DFT results

According to DFT-PBEsol, AuNiPdSn (space group P3m1, trigonal) has a mean atomic volume of 17.7 Å^3/atom.
At the DFT-PBEsol level, Y3InO6 (space group Pc) shows a G_Hill of 63.66 GPa, a polycrystalline Young's modulus (Hill) of 168.2 GPa, a highest Γ-point phonon frequency of the simulation cell of 568.8 1/cm, an enthalpy of mixing ΔH_mix from the Pbcn end members In2O3 and Y2O3 of 11.77 meV atom⁻¹, a polycrystalline Poisson's ratio ν (Hill average) of 0.321 and a longitudinal sound velocity vl (polycrystalline) of 6.402 km/s.
At the DFT-PBE level, the (010) surface plane of Cd2HgS2Se (space group Cm, monoclinic) (8.3 Å film) (remark: doubtful: it includes the strain energy of another functional's geometry) shows a surface formation energy of 0.30 J m⁻².
At the DFT-PBEsol level, the point defect Bi(Nb) in Z-phase NbCrN (12.5% Bi) shows an electronic density of states near the Fermi level (within about 0.4 eV) of 0.453 states/eV per atom.
According to rev-vdW-DF2, the point defect Cu(i)^{×} in NbVO5 (space group Cc, monoclinic) (28-atom cell) has a computed widest gap in the density of states around EF of 0.601 eV and a computed highest occupied to lowest unoccupied eigenvalue gap of 0.117 eV.
At the HSE06@PBE level, a sheet of In3GaTe4 (space group Pm) (1 layer) shows a valence band maximum below the vacuum level of 5.74 eV.
At the DFT-PBEsol level, the point defect Ga(i)^{×} in ordered In0.25Ga0.75N (space group P6_3mc, hexagonal) (48-atom cell, from the pure elements) shows a defect formation energy of 6.44 eV.
At the DFT-PBEsol level, Li4RhH4 (space group I4/m, tetragonal) shows a formation energy per atom of -0.44 eV per atom.
According to PET-OMAD-S (machine-learned potential), the point defect Sb(Al)^{×} in GaAlPSb (space group R3m, rhombohedral) (28-atom cell, from the pure elements) has a defect formation energy of 1.51 eV.
According to DFT-PBE, K2NO8I (space group I-4m2, tetragonal) has a density of 2.625 g/cm3, a unit cell dimension a of 5.658 Å, a length of lattice vector c of 13.72 Å and a mean nearest-neighbour (NN) distance of potassium for a coordination number of 4 of 2.961 Å.
As measured, MgTe (F-43m) has a band gap of 3.5 eV (quoted in the Experimental column of Table 1). According to TPSS, MgTe (space group Fm-3m) has a computed smallest direct gap of 2.514 eV.
At the hybrid DFT (HSE06) level, a two-dimensional structure of Bi6Te6SeS2 shows a CBM depth below vacuum of 4.48 eV.
At the PW91 level, ScNbGa2 (space group P4/mmm) shows an electronic density of states near the Fermi level (within about 0.2 eV) of 0.672 states/eV per atom and a Fermi velocity averaged over the Fermi surface of 2.986 10⁵ m/s.
According to DFT-PBE, a vanadium dopant on a Hf site (next to 1 C and 2 N) in Hf4CN (space group Cmmm, orthorhombic) (12.5% V) has an electronic density of states near the Fermi level (within about 0.4 eV) of 0.486 states/eV per atom.
According to AM05, the (010) surface plane of ordered Na0.5Li0.5Ga4 (space group C2/m, monoclinic) (4.2 Å film) has an electron work function of 3.54 eV.
At the DFT-PBE level, the (110) surface plane of zinc blende AlN (6.2 Å film) (remark: doubtful: it includes the strain energy of another functional's geometry) shows a surface formation energy of 2.26 J m⁻².
At the PBE+D3(BJ) level, the point defect Se(Bi) in In2BiF (space group P4/nmm, tetragonal) (25% Se) shows a unit cell dimension a of 4.088 Å, a length of lattice vector c of 12.00 Å, a mean distance between the dopant and its 5 nearest neighbours of 2.908 Å and a change in average atomic volume of -1.149 %.
According to DFT-PBEsol, the (10-10) surface plane of TaW2N3 (space group P-62m, hexagonal) (8.6 Å film) has an electron work function of 4.64 eV.
At the hybrid DFT (HSE06) level, LaYP2O8 (space group I-4m2) shows a computed energy band gap of 7.58 eV.
According to PBE+D3(BJ), In3Ga3As2P4 (space group Cm, monoclinic) has a hole effective mass mh* harmonically averaged over directions of 0.107 m_0.
Experiment gives Rh2O3 (R-3c) a band gap of 1.4 eV (I). According to DFT-PBEsol, corundum-type Rh2O3 has a computed energy band gap of 0.50 eV.
At the DFT-PBEsol level, the (001) surface plane of Ru3Co (space group C2/m, monoclinic) (9.1 Å film) shows an average nearest-neighbor distance ⟨dNN⟩ of 2.532 Å, a separation of the film's two opposite outermost atomic planes of 7.442 Å and a shortest nearest-neighbor distance of 2.515 Å.
At the rev-vdW-DF2 level, a two-dimensional structure of VSeTe (space group P-3m1, trigonal) (3 layers) (remark: doubtful) shows an electron work function of 5.50 eV.
At the PBE+D3(BJ) level, the (10-10) surface of wurtzite CdSe (space group P63mc) (18.6 Å film) (remark: doubtful: it includes the strain energy of another functional's geometry) shows a surface formation energy of 0.46 J m⁻².